First-principles data

At the r²SCAN level, In$_{2}$Si$_{2}$S$_{3}$O$_{3}$ (space group P1) (under uniaxial strain of -1% in the [001] direction) shows a cell volume per atom of 17.1 Å³ per atom.

According to r²SCAN, Li3H3P2 (space group Pm) has a lowest zone-center optical phonon frequency (negative if imaginary) of -202.9 cm⁻¹, a ⟨ε$_{∞}$⟩ of 4.118 and a n$_{∞}$ (orientational average) of 2.029.

At the AM05 level, InGa$_{4}$AsBi$_{4}$ (space group R3m) (remark: doubtful: it includes the strain energy of another functional's geometry) shows an E$_{f}$ of 0.02 eV atom⁻¹.

According to r²SCAN+rVV10, SrAl2Ga2S7 (space group P-1) (remark: doubtful) has a hole effective mass (harmonic mean over directions) of 1.088 m₀.

At the GGA-PBEsol level, GaPt$_{6}$Mg (space group P4/mmm) shows an E$_{f}$ of -0.51 eV atom⁻¹.

At the SOGGA11 level, CaSnSeO6 (space group P312) shows an electron band mass of 0.73 m₀.

According to HSE, ordered Mg$_{0.25}$Cd$_{0.5}$Zn$_{0.25}$Se (space group Amm2) has a calculated bandgap energy of 2.08 eV.

At the optB88-vdW level, SrPb$_{3}$O$_{4}$ (space group Cmmm) (remark: doubtful: the gap is so narrow that the bands may be inverted) shows a hole effective mass (harmonic mean over directions) of 0.107 m₀.

According to HISS, VGe (space group P2$_{1}$3) has a lowest zone-center optical phonon frequency (negative if imaginary) of 117.5 cm⁻¹.

According to r²SCAN+D3(BJ), In2Ga2S3Se (space group Cm) (+2% biaxial strain in the (100) plane) has a lattice parameter along the a axis of 16.07 Å, a cell parameter along the b axis of 3.833 Å, a cell parameter along the c axis of 6.659 Å, a theoretical density of 4.447 g/cc, an average nearest-neighbour interatomic distance of 2.404 Å and a minimum first-shell coordination distance d$_{min}$ of Ga of 2.321 Å.

According to GGA-PBEsol, silver ((111)-plane biaxial strain: -1.5%) has an electronic density of states near the Fermi level (within about 0.2 eV) of 0.259 states/eV per atom, a mean Fermi velocity ⟨v$_{F}$⟩ of 14.28 10⁵ m/s, a direction-averaged Drude plasma frequency of 9.253 eV, a free-carrier plasma energy in the ab plane of 9.283 eV, a Drude plasma frequency for light polarized along c of 9.194 eV and an orientation-averaged ρλ product of 8.298 10⁻¹⁶ Ω m². Experiment gives unstrained Ag (Fm-3m) a plasma energy of 9.2 eV (Drude fit with constant interband permittivity), a plasma energy of 9.1 eV (300 K, infrared Drude fit) and a plasma energy of 9.01 eV (Drude fit by eye to infrared optical constants).

At the r²SCAN level, BiTaNa$_{2}$O$_{6}$ (space group R3) shows a cell volume per atom of 12.4 Å³ per atom.